BiTlO2 (P-4) | r2SCAN+rVV10 | energy of formation: -1.10 eV/atom
Tl2MnSnTe4 (I-42m) | r2SCAN+rVV10 | bulk modulus: 27 GPa
AlBeNiMn (F-43m) | a learned potential, on a structure that the potential relaxed and DFT didn't | volume by a learned potential, on a structure that it relaxed and DFT didn't: 11.58 Å³ per atom | formation energy by a learned potential, on a structure that it relaxed and DFT didn't: -0.262 eV per atom | energy above rivals by a learned potential, on a structure that it relaxed and DFT didn't: 158 meV per atom
CsCN (R3m) | DFT-HSE06 | calculated least direct gap: 7.07 eV
IrRhMn (P4mm) | DFT-r2SCAN | density: 14.22 g/cm³ | energy above competing phases: 19 meV/atom | cohesive energy: 5.57 eV/atom | states at Fermi level: 0.76 per eV per atom
AuFe2F3 (I-4m2) | a test of r2SCAN+U's magnetic order (no splitting calculated) | mean altermagnetic splitting in HSE06: 0.000 eV
LaHS (P63/mmc) | r2SCAN+rVV10 | density: 5.31 g/cm³ | energy above competing phases: -107 meV/atom | cohesive energy: 5.09 eV/atom
InNa2Sb (Fm-3m) | DFT-r2SCAN | net moment: 0.00 μB/atom
CrSbS3 (Pnma) | DFT-PBE | largest atomic moment: 2.53 μB | magnetisation: 0.00 T | lead of parallel spins over the best other order: -3 meV per magnetic atom; vs experiment: ordered moment 2.37 μB (for Cr, neutron powder diffraction)
UNiBa2O6 (Fm-3m) | DFT-HSE06 | energy of formation: -2.90 eV/atom
Fe2SbO6 (P21) | DFT-r2SCAN | largest atomic moment: 3.84 μB | magnetisation: 0.00 T | lead of parallel spins over the best other order: -112 meV per magnetic atom
Ag2Se (P4212) | DFT-HSE06 | calculated band gap: 0.42 eV; vs experiment: Ag2Se (P212121): band gap 0.15 eV
AlZn4P (F-43m) | DFT-HSE06 | volume: 55.6 Å³/atom
Hf2PtAl3 (P63/mmc) | DFT-r2SCAN (remark: the magnetic order is undecided) | largest atomic moment: 0.17 μB | magnetisation: 0.07 T | size of the spin polarisation at Fermi level: 11 % | lead of parallel spins over the best other order: 1 meV per magnetic atom
Cs3Mn3V4O16 (P-1) | r2SCAN+U | energy of formation: -2.33 eV/atom
RuReBr6 (P-31m) | r2SCAN+rVV10 | volume: 27.2 Å³/atom
Nb2ScSi2 (I4/mmm) | DFT-r2SCAN | calculated band gap: 0.00 eV
RhLi3O3 (P-1) | DFT-r2SCAN | net moment: 0.00 μB/atom
RuSnSr3O7 (I4mm), double counting: following, kelvin: 600 | PBEsol+DMFT at 600 K | magnetic ions' share of the states at the poorer edge of the gap by DMFT, taken as 0 if there is no gap or a wide band sets it: 0.0 %
Al2SrO4 (Ama2) | DFT-r2SCAN | volume: 13.8 Å³/atom; vs experiment: Al2SrO4 (P21): volume 13.71 Å³/atom (diffraction)
D022 Pd3V (I4/mmm), (112) surface | DFT-r2SCAN | work function: 4.73 eV
Zn3Ni2Ca (P6/mmm) | DFT-r2SCAN | density: 6.36 g/cm³ | energy above competing phases: -50 meV/atom | cohesive energy: 2.94 eV/atom | states at Fermi level: 0.50 per eV per atom
2H-GaAgO2 | DFT-r2SCAN | net moment: 0.00 μB/atom
1T-TiS2 (P-3m1) | DD-r2SCANH | calculated band gap: 0.44 eV; vs experiment: band gap 0.2 eV (approximate, degenerate semiconductor)